Simulation summary

[revTPSS] HgCl [I4/mmm]: mean atomic volume = 28.8 A^3/atom [measured: volume = 27.35 Å³/atom (diffraction)]
[MS2] Zr3Al [Pm-3m]: mean atomic volume = 20.7 A^3/atom [measured: volume = 21.18 Å³/atom (diffraction)]
[vdW-DF-cx] wurtzite-derived ZnSiN₂: mean atomic volume = 10.3 A^3/atom
[MS2] Cr₂GeC MAX phase [P6₃/mmc]: mean atomic volume = 11.4 A^3/atom
[LDA] MgO [Fm-3m]: mean atomic volume = 9.0 A^3/atom [measured: volume = 9.34 Å³/atom (300 K, diffraction)]
[vdW-DF2] Al2W3O12 [Pbcn]: mean atomic volume = 16.3 A^3/atom
[PBEsol] KV₂O₄(IO₃)₃ [Ima2]: mean atomic volume = 14.5 A^3/atom [measured: volume = 15.30 Å³/atom (293 K, diffraction)]
[revPBE+D3] marcasite-type RuP₂ [Pnnm]: mean atomic volume = 14.0 A^3/atom [measured: volume = 14.42 Å³/atom (diffraction)]
[PBE+D3] KSb [P2₁/c]: mean atomic volume = 36.8 A^3/atom [measured: volume = 37.39 Å³/atom (diffraction)]
[PBEsol] U3Si [I4/mcm]: mean atomic volume = 18.4 A^3/atom [measured: volume = 19.77 Å³/atom (diffraction)]
[vdW-DF3-opt2] monazite-type SrSeO₄: mean atomic volume = 14.5 A^3/atom [measured: volume = 14.52 Å³/atom (diffraction)]
[r²SCAN+rVV10] scheelite-type BaWO4 [I41/a]: mean atomic volume = 16.5 A^3/atom
[revTPSS] URu₂Si₂ [I4/mmm]: mean atomic volume = 16.0 A^3/atom [measured: volume = 16.37 Å³/atom (diffraction)]
[PET-OMat (a learned potential that was trained on PBE), at its own relaxed structure and not DFT's] L12-ordered Fe₃Pt: mean atomic volume = 13.1 A^3/atom [measured: volume = 12.97 Å³/atom (diffraction)]
[AM05] Bi3(TeO6)(BO3) [P63]: mean atomic volume = 14.1 A^3/atom [measured: volume = 13.97 Å³/atom (293 K, diffraction)]
[SCAN] BeAl2O4 [Pnma]: mean atomic volume = 8.1 A^3/atom [measured: volume = 8.14 Å³/atom (diffraction)]